PBE gives monoclinic HfMgO$_3$ [Cm, No. 8] (at the lattice parameters of CdHfO$_3$) an average nearest-neighbor distance of 2.107 Å and a mean first-shell distance at the Mg site of 2.350 Å.
PBEsol predicts that orthorhombic Ta$_3$W$_2$ [Fmmm, No. 69] (at the lattice parameters of W$_2$Mo$_3$) (remark: without LO-TO splitting) has a highest phonon wavenumber at q = 0 (without LO–TO splitting) of 227 cm-1.
PBE gives orthorhombic Er$_{12}$Mn$_5$Pb [Immm, No. 71] an enthalpy of formation of -0.03 eV per atom.
MACE-MPA-0 (machine-learned potential) gives tetragonal Al$_2$MgO$_6$Ti [P4/mmm, No. 123] an elastic constant C$_{44}$ of 106.8 GPa, a VRH Poisson's ratio of 0.252, a longitudinal acoustic velocity (polycrystalline average) of 9.435 km s⁻¹, a polycrystalline transverse sound velocity of 5.433 km s⁻¹ and a Θ$_D$ (elastic) of 846.5 K.
HSE06@PBE predicts that trigonal C$_5$Si$_4$Sn [P3m1, No. 156] has a calculated E$_g$ of 1.45 eV.
PBEsol gives rhombohedral Al$_5$As$_4$P [R3m, No. 160] a volume of 22.4 Å³ per atom.
WC gives Pd5NiTe6 [P-3m1] (-1.5% uniaxial strain along [0001]) an electronic density of states near the Fermi level (within about 0.4 eV) of 0.583 states/eV per atom.
PBE+D3 predicts that Ca3Ga8 [Immm] (+1% biaxial strain in the (001) plane) has a calculated E$_g$ of 0.00 eV.
r2SCAN predicts that tetragonal Al$_5$CuNbTi [P4/mmm, No. 123] ((001)-plane biaxial strain: -2%) has a volume of 15.0 Å³ per atom.
rSCAN predicts that orthorhombic BiIn$_2$Ni$_6$Sb [Pmm2, No. 25] ((100)-plane biaxial strain: -1%) has an electronic density of states near the Fermi level (within about 0.2 eV) of 0.542 states/eV per atom.
MACE-MPA-0 (machine-learned potential) gives monoclinic As$_4$LaMn$_4$Rb [C2/m, No. 12] (remark: without LO-TO splitting) a highest phonon wavenumber at q = 0 (without LO–TO splitting) of 258 cm-1.
PW91 gives L12 Ni3Mn [Pm-3m] an electronic density of states near the Fermi level (within about 0.2 eV) of 1.021 states/eV per atom, a DOS spin polarization near E$_F$ of 4.96 % and a max. atomic spin moment m$_s$ of 3.131 μB. Experimentally, it has an ordered moment of 3.18 μB (Cu3Au type, ordered, for Mn, 298 K, neutron diffraction).
SevenNet-0 (machine-learned potential) gives orthorhombic InLi$_3$O$_2$ [Cmme, No. 67] (remark: doubtful: it relaxed to a cell whose proportions differ from the given one's by over 8%) a highest Γ-point phonon frequency of the simulation cell of 689.8 cm-1.
r2SCAN predicts that Cu3Au-type Pt$_3$V has a volume of 14.8 Å³ per atom. Experimentally, it has a volume of 14.59 Å³/atom (diffraction).
rev-vdW-DF2 gives hexagonal BN (uniaxial strain ∥ [1-100]: +3.6%) a volume of 9.2 Å³ per atom. Experimentally, unstrained BN (P63/mmc) has a volume of 9.04 Å³/atom (diffraction).
r2SCAN predicts that MoWC2 [P3m1] has a density of states at the Fermi energy of 0.278 states/eV per atom and an average v$_F$ of 3.317 10⁵ m/s.
PBE predicts that trigonal BInN$_2$ [P3m1, No. 156] has a lowest optical phonon frequency at Γ (imaginary shown as negative) of 137.1 cm-1.
mBJ predicts that orthorhombic O$_8$Si$_3$Sn [Immm, No. 71] has a hole eff. mass (directional harmonic avg.) of 1.605 m_e.
PBEsol+SOC predicts that ScGaN2 [P3m1] has a hole eff. mass (directional harmonic avg.) of 2.646 m_e.
PBEsol gives hexagonal CTa [P6$_3$/mmc, No. 194] an electronic density of states near the Fermi level (within about 0.2 eV) of 0.415 states/eV per atom and an average v$_F$ of 6.362 10⁵ m/s.
PBEsol gives rhombohedral Li$_2$O$_6$WZr [R3, No. 146] an enthalpy of formation of -2.62 eV per atom.
PBE predicts that orthorhombic BaHf$_2$O$_6$Sr [Pmm2, No. 25] ((100)-plane biaxial strain: +2%) has a calculated lowest direct bandgap of 4.012 eV.
HSE06 predicts that cubic O$_2$Ti [Fd-3m, No. 227] has a calculated lowest direct bandgap of 4.756 eV. When O2Ti (anatase, I41/amd) is measured, the smallest direct gap is 3.5 eV.
WC predicts that rhombohedral O$_6$PbRb$_2$SSe [R-3m, No. 166] (remark: doubtful: it includes the strain energy of another functional's geometry) has an enthalpy of formation of -1.41 eV per atom.